First-principles data

crystal  symmetry  case  theory  cell volume per atom [Å³ per atom]  experimental value
InBN$_2$  P$\bar{4}$m2, tetragonal  (110) plane strained biaxially by -0.5%  SevenNet-0 (machine-learned potential)  10.3  -
Ga$_2$AlPSb$_2$  I$\bar{4}$m2, tetragonal  -  DFT-PBEsol  25.8  -
cadmium carbodiimide  R$\bar{3}$m, rhombohedral  -  BLYP  14.3  volume = 13.10 Å³/atom (diffraction)
rhombohedral lanthanum aluminum oxide  -  (0001) plane strained biaxially by -0.5%  PBE+D3(BJ)  10.9  unstrained LaAlO3 (R-3c): volume = 10.85 Å³/atom (diffraction)